Calculated properties

LiInThBr$_{6}$ (space group No. 163) / r2SCAN+rVV10 shifted to the HSE06 gap / real part of the refractive index at 589 nm with the electric field perpendicular to c: 2.00 / refractive index at 589 nm for light polarized along c: 2.01
Ba$_{2}$ZnTeO$_{6}$ (space group No. 166) / r²SCAN / ∂E$_{g}$/∂p: 60.6 meV/GPa / theoretical slope of E$_{g}$ versus the natural logarithm of volume: -7.06 eV / theoretical logarithmic volume derivative of the minimum direct bandgap: -6.91 eV / inverse volume compressibility: 117 GPa [experiment: bulk modulus 108 GPa (12-layer polytype, powder, synchrotron X-ray diffraction in a diamond anvil cell with neon)]
Ca$_{2}$Mg$_{3}$Pt$_{2}$Sn (space group No. 8) / r²SCAN / theoretical band-gap energy (incl. SOC): 0.00 eV
C$_{13}$H$_{10}$N$_{4}$O (space group No. 2) / r2SCAN+rVV10 / atomic volume: 9.2 Å³ per atom
CuMgGe2O6 (space group C2/c) / r²SCAN / atomic volume: 11.0 Å³ per atom
TlICl2 (space group P63/mmc) / r2SCAN+rVV10 shifted to the HSE06 gap / real part of the refractive index at 589 nm with the electric field perpendicular to c: 1.75 / refractive index at 589 nm for light polarized along c: 2.35
VMnCoIr (space group No. 47) / r²SCAN / interband ε$_{2}$ averaged over 800–2500 nm: 39
Mn$_{5}$Ni$_{8}$Sn$_{3}$ (space group No. 166) / r²SCAN / magnetization: 1.25 T / P(E$_{F}$): -34 %
Au$_{4}$HgP$_{10}$ (space group No. 160) / r²SCAN / average QTAIM charge of Au: -0.13 e / average QTAIM charge of Hg: 0.23 e / average QTAIM charge of P: 0.03 e
Rb3NbSe4 (space group I-43m) / r2SCAN+SOC / E$_{g}$ (r2SCAN+SOC): 2.04 eV
Rb2IrCl2F4 (space group C2/m) / r²SCAN / theoretical energy band gap: 0.77 eV
Pt$_{3}$CuBe$_{2}$ (space group No. 123) / r²SCAN / ΔE$_{f}$: -0.61 eV atom⁻¹